Simulation summary

PBEsol run on Mg5PdAl (P4/mmm) finished: ΔH_f = -0.21 eV atom⁻¹
HSE06 run on Ba3SrN4Cl2 (P1) (remark: doubtful: a missing or small moment may come from starting with too little spin, or none) finished: density of states N(E) averaged over approximately E_F ± 0.4 eV = 0.158 states/eV per atom
PBEsol run on zinc-blende CdS, under uniaxial strain of +2% in the [001] direction finished: softest optical mode frequency at q = 0 (negative if unstable) = 229.2 cm-1, directionally averaged lattice thermal conductivity κ_L at 300 K = 15.78 W/m-K, 300 K lattice thermal conductivity (LTC) transverse to the c axis = 15.56 W/m-K, phonon thermal conductivity along the c-axis at 300 K = 16.23 W/m-K, average lattice thermal conductivity of the isotopically pure crystal at 300 K = 16.62 W/m-K; vs observed: unstrained CdS (P63mc): thermal conductivity 20 W/(m K) (283 K, handbook value); unstrained CdS (greenockite, P63mc): thermal conductivity 14 W/(m K) (in the basal plane); unstrained CdS (wurtzite, P63mc): thermal conductivity 0.2 W/(cm K) (along c)
optPBE-vdW run on MgTi2Ir (Fm-3m) finished: softest optical mode frequency at q = 0 (negative if unstable) = 108.3 cm-1
HSE06 run on CoCu2 (P-3m1) finished: magnetic moment = 0.70 μB per atom
r2SCAN+D3(BJ) run on LiBO2 (C2/c) finished: computed band gap E_g = 6.50 eV; vs observed: LiBO2 (P21/c): optical gap 7.56 eV (vacuum-UV transmission cutoff)
HSE06 run on MgCuAl (Imma), P = 5 GPa (remark: without LO-TO splitting) finished: highest phonon wavenumber at q = 0 (without LO–TO splitting) = 464 cm-1
PBEsol run on MgAg2SnTe4 (P-42m) (remark: without LO-TO splitting) finished: highest phonon wavenumber at q = 0 (without LO–TO splitting) = 257 cm-1
PET-OMat-S (machine-learned potential) run on ZnSnAsSb (R3m) finished: bulk modulus = 40 GPa
HSE06 run on V3Mo3Al2C4 (P3m1), at the lattice parameters of Ta3Mo3Al2C4 finished: density of states N(E) averaged over approximately E_F ± 0.4 eV = 0.533 states/eV per atom
PBEsol run on Hf2CSn (R-3m) finished: computed band gap E_g = 0.00 eV
PET-OMat-S (machine-learned potential) run on VPd2Zn (P4/mmm) finished: ΔH_f = -0.37 eV atom⁻¹
SevenNet-0+D3(BJ) (machine-learned potential) run on InAl3Ga3P4Sb3 (Cm), ε_biax = +3% in the (001) plane, all other strains zero finished: softest optical mode frequency at q = 0 (negative if unstable) = 38.00 cm-1
r²SCAN run on CaSrMgMoO6 (F-43m) (remark: without LO-TO splitting) finished: highest phonon wavenumber at q = 0 (without LO–TO splitting) = 866 cm-1
PBEsol run on Hf4ZnSnN2 (P-6m2) finished: density of states N(E) averaged over approximately E_F ± 0.2 eV = 0.337 states/eV per atom, G_H = 93.22 GPa, Hill Young's modulus E_H = 233.8 GPa, C11 = 279.2 GPa, C12 = 89.21 GPa, C13 = 109.0 GPa
r²SCAN run on Cs3PS3 (R3m) finished: static dielectric constant κ = 8.8
r²SCAN run on ordered GaP0.6As0.4 (I-4m2) finished: G_H = 54.20 GPa, Hill Young's modulus E_H = 133.3 GPa, C11 = 163.9 GPa, C12 = 26.56 GPa, C13 = 56.51 GPa
MACE-MPA-0 (machine-learned potential) run on Sr3SiO (Imma) finished: ΔH_f = -1.38 eV atom⁻¹
r²SCAN run on Pd2CuAl3 (P-3m1) finished: ΔH_f = -0.69 eV atom⁻¹
BEEF-vdW run on Bi4As2TeSe3 (Cm) finished: average volume per atom = 31.2 Å³ per atom
rVV10 run on 3R-MoSe2 (R3m), under uniaxial strain of -3% in the [11-20] direction finished: softest optical mode frequency at q = 0 (negative if unstable) = 157.8 cm-1
PET-MAD-S 1.6 (machine-learned potential) run on NaLi3TiS4 (P-43m) finished: average volume per atom = 22.9 Å³ per atom
PBEsol run on KNa2TlBr2Cl2 (P2/m) finished: G_H = 9.87 GPa, Hill Young's modulus E_H = 25.55 GPa, highest zone-center phonon frequency of the computed cell = 183.1 cm-1, ΔE_mix vs. P2/m KNa2TlCl4 and P2/m KNa2TlBr4 = 11.53 meV atom⁻¹, Hill-averaged Poisson ratio = 0.294, polycrystalline P-wave velocity = 2.991 km s⁻¹
optB88-vdW run on NaLaTe2 (R-3m) finished: computed E_g (direct) = 2.106 eV